First-principles data

Formula & Symmetry & experiment & Functional & Volume per atom [Å^3/atom] \\
\hline
YAuPb & F-43m & volume 25.39 Å³/atom (diffraction) & r²SCAN+rVV10 & 25.8 \\
LaOs2RhB2 & Cmmm & - & r²SCAN & 13.8 \\
CsIrPtGe3 & P3m1 & - & r²SCAN+rVV10 & 22.7 \\
YPd3H & Pm-3m & - & r²SCAN+rVV10 & 14.0 \\
Ti2CuAl5 & P4/mmm & - & r²SCAN & 14.9 \\
Sr2MnFeO6 & P4/mmm & - & r²SCAN+U & 11.3 \\
ThNiSi & I41md & - & r²SCAN+rVV10 & 19.2 \\
SmMgAu2 & Fm-3m & - & r²SCAN & 21.3 \\
Tl3CdCl5 & I4/mcm & - & r²SCAN+rVV10 & 28.1 \\
BaSn2IF5 & Pmma & - & r²SCAN+rVV10 & 19.9 \\
Os2BeSi & Fm-3m & - & r²SCAN & 11.8 \\
Cs2CaCl4 & I4/mmm & - & r²SCAN+rVV10 & 34.8 \\
KSrYF6 & P-6 & - & r²SCAN & 13.9 \\
SbPO4 & P21/m & - & BEEF-vdW & 15.0 \\
BaIr2Sn2 & P4/nmm & - & GGA-PBE & 23.7 \\
SrLaNi2N2 & Pmn21 & - & r²SCAN & 17.1 \\